SnSi₇Ge₇C (space group R3m) by MACE-MPA-0 (machine-learned potential) -> volume 21.0 Å³ per atom
Li₃Al₂GaO₆ (space group C2/m) by r2SCAN meta-GGA -> shortest distance between two atoms 1.916 Å
YScNb₂O₈ (space group P2) by SevenNet-0 (machine-learned potential) -> formation energy -3.07 eV per atom
zinc-blende AlP(110) surface, 9.7 Å slab by r2SCAN meta-GGA -> electron affinity 4.63 eV
YAl₄N₅ (space group Immm) by DFT-LDA -> electron effective mass 0.44 electron masses
Nb₄WCN₄ (space group P3m1), S-on-C substitution, site fraction 1/4 by optB88-vdW -> density of states within about 0.4 eV of the Fermi level 0.193 states/eV per atom
TiVSi₂(010) surface (space group Cmmm), 6.3 Å slab by PET-OMat-S (machine-learned potential) -> surface energy 1.08 J/m²
FePS₃, neutral vacancy on the P sublattice in a sheet, supercell size: 30 atoms by DFT (PBEsol) -> electron affinity 4.91 eV
WSSe (space group P6̄m2) by PBE0 -> computed widest gap near the Fermi level 2.129 eV, computed gap between filled and empty levels 2.129 eV; vs experiment: WSSe (P3m1): optical gap 1.84 eV (film, 1 layer, photoluminescence band centre)
Y₂CoAgSb₂(112̄0) surface (space group R3m), 9.1 Å slab by DFT (PBEsol) -> mean distance to the nearest neighbour 2.649 Å, distance between the film's outermost nuclei 8.040 Å, shortest distance between two atoms 2.502 Å
MnP-type NiSi (space group Pnma), (001) surface, 11.2 Å film by r2SCAN meta-GGA (remark: doubtful: it includes the strain energy of another functional's geometry) -> surface energy 2.07 J/m²
PdNi₂(101) surface (space group I4/mmm), 5.2 Å slab by DFT-LDA -> work function 4.79 eV
WTiO₄(001) surface (space group P2/c), 7.3 Å slab by DFT (PBE) -> density of states within about 0.2 eV of the Fermi level 0.409 states/eV per atom
ordered PbSe₀.₄Te₀.₆(010) surface (space group C2/m), 12.6 Å slab by DFT (PBEsol) -> computed band gap 0.86 eV
TiRhCoAl(110) surface (space group P4mm), 4.2 Å slab by PET-OMAD-S (machine-learned potential) -> surface energy 1.82 J/m²
Ti2CSi (space group Pmc21) by DFT (PBEsol) -> volume 11.6 Å³ per atom